crystal & symmetry & system & method & volume per atom [Å³/atom] & experiment \\
\hline
Heusler Co$_{2}$MnSb & Fm$\bar{3}$m, no. 225 & at 1.5 GPa & DFT-LDA & 12 & - \\
Cd3HgS4 & P-43m & - & Stillinger-Weber (force field) & 25 & - \\
LaAgCdSb$_{2}$ & P3m1, no. 156 & - & HSE & 29 & - \\
HfTiIr4Zn2 & P4/mmm & - & PET-OMat-S (machine-learned potential) & 15 & - \\
VTa & P4/nmm & - & r²SCAN & 16 & - \\
TiRu2Ge & Fm-3m & - & MACE-MPA-0 (machine-learned potential) & 14 & - \\
zinc-blende ZnSe & F-43m & - & AFQMC & 23 & volume = 22.76 Å³/atom (diffraction) \\
PbGe3 & R-3m & - & HSEsol & 26 & - \\
BaPtInSn$_{2}$ & Imm2, no. 44 & - & r²SCAN & 27 & - \\
TaAl & P2$_{1}$3, no. 198 & - & PET-OMat-S (machine-learned potential) & 17 & - \\
TaNiSi & F$\bar{4}$3m, no. 216 & - & DFT-LDA & 14 & - \\
PbSiP2 & I-42d & - & r²SCAN & 23 & - \\
BaAgGa$_{6}$ & P4/mmm, no. 123 & - & r²SCAN & 21 & - \\
zinc-blende Si$_{0.5}$Ge$_{0.5}$ & F$\bar{4}$3m, no. 216 & +2.4% biaxial strain in the (110) plane & TPSSh & 22 & - \\
Hg2SeTe & P3m1 & - & Stillinger-Weber (force field) & 31 & - \\
Mo$_{3}$Al$_{5}$ & Fmm2, no. 42 & - & HSEsol & 15 & - \\
Sr$_{3}$Hf$_{3}$Sb$_{2}$P$_{4}$ & P$\bar{1}$, no. 2 & - & HSE & 25 & - \\
Hf2SSeTe2 & Imm2 & - & AM05 & 28 & - \\
Au$_{2}$CdSnS$_{3}$Te & Cm, no. 8 & - & PET-MAD-S 1.6 (machine-learned potential) & 26 & - \\
Pt$_{3}$Sn & P6$_{3}$/mmc, no. 194 & - & r²SCAN & 16 & Pt3Sn (Pm-3m): volume = 16.00 Å³/atom (diffraction) \\
silicon carbide & C2/m, no. 12 & - & r²SCAN & 11 & SiC (27-layer polytype, R3m): volume = 10.34 Å³/atom (diffraction) \\
Ba$_{2}$Ag$_{2}$SeTeF$_{2}$ & P4mm, no. 99 & - & PET-MAD-S 1.6 (machine-learned potential) & 24 & - \\
RaMgPH & P3m1, no. 156 & -0.5% biaxial strain in the (0001) plane & r²SCAN & 23 & - \\
ZnAl$_{2}$ZrN$_{4}$ & Pm, no. 6 & - & PET-MAD-S 1.6+D3(BJ) (machine-learned potential) & 12 & - \\